Computed values

ScPd2CuAu6 (Cmmm); r²SCAN; net magnetization 0.00 Bohr magnetons per atom
Zr₂CsCl₉ (P-6m2); PBE; calculated band gap Eg 3.33 eV
BaNaPO₄ (P3m1); HSE06; formation enthalpy -2.73 eV per atom
Lu4Sn3O12 (P-1); r²SCAN; net magnetization 0.00 Bohr magnetons per atom
Co2Si (Pnma); r²SCAN; abs((N_↑ − N_↓)/(N_↑ + N_↓)) at EF 29 %
NiF₃ (R-3); r²SCAN+U; energy of antiparallel relative to parallel spins with identical cell and atomic positions 10.8 meV per magnetic atom; change in E_AFM − EFM per 1% volume expansion 0.41 meV per magnetic atom; volume change on going from antiparallel to parallel spin order 0.14 %; FM/AFM ratio of local magnetic moment magnitudes 1.06
Cs₃SbS₄ (I-43m); r²SCAN+rVV10; atomic volume 36.2 Å³ per atom; vs experimental value: Cs3SbS4 (Pnma): volume 36.21 Å³/atom (298 K, diffraction)
KPdTe (Pmma); r²SCAN+rVV10; atomic volume 30.6 Å³ per atom
BeB₂O₄ (Iba2); HSE06; calculated lowest direct bandgap 8.70 eV
Mn₂Na₇Cl₉F₂ (Immm); r²SCAN+U; atomic volume 21.3 Å³ per atom
elpasolite ScKCs₂Cl₆ (Fm-3m); G0W0 with the Bethe-Salpeter equation (from r²SCAN); calculated optical gap E_opt from G_0W_0 plus the Bethe-Salpeter equation 5.63 eV; energy of the lowest-lying direct excitonic state at the G₀W₀+BSE level 5.64 eV; calculated Eb of the optical-gap exciton 2.07 eV
Mn₂N (P4/nmm); r²SCAN; maximum local moment m_max 3.39 Bohr magnetons; magnetization 0.00 T; abs((N_↑ − N_↓)/(N_↑ + N_↓)) at EF 0.0 %; energy of the lowest non-ferromagnetic order relative to the ferromagnetic state -303.7 meV per magnetic atom; vs experimental value: Mn2N (orthorhombic, Pbcn): ordered moment 1.6 μB (for Mn, 120 K)